DFT results

Compound & Symmetry & System & Method & Remark & Result & measured \\
\hline
TiTa$_2$Si$_2$ & No. 127 & - & BLYP & - & volume 16.2 Å3/atom & - \\
HfRu$_2$Ge & No. 225 & - & HSE06 & - & calculated band gap 0.55 eV & - \\
TlIn$_3$H$_4$Se$_4$ & No. 1 & - & MACE-MPA-0+D3(BJ) (machine-learned potential) & - & lowest ω$_{opt}$(Γ) (< 0 if imaginary) 30.97 1/cm & - \\
GaAl$_2$N$_3$ & No. 119 & uniaxial strain ∥ [100]: +2.4% & B3LYP & - & calculated band gap 4.94 eV & GaAl2N3 (alloy, P63mc): band gap = 4.87 eV (film, optical transmittance and reflectance) \\
HfWVN$_3$ & No. 44 & - & PBEsol & - & calculated band gap 0.00 eV & - \\
InAu$_2$AsTe$_4$ & No. 1 & - & PBEsol & - & ΔH$_f$ 0.01 eV per atom & - \\
Ag$_2$HgCl$_2$Br$_2$ & No. 5 & - & r²SCAN & without LO-TO splitting & ω$_{max}$(Γ) 217 1/cm & - \\
CaCd$_2$Zn$_2$Te$_5$ & No. 160 & - & PBEsol & - & effective mass of electrons 0.09 m_0 & - \\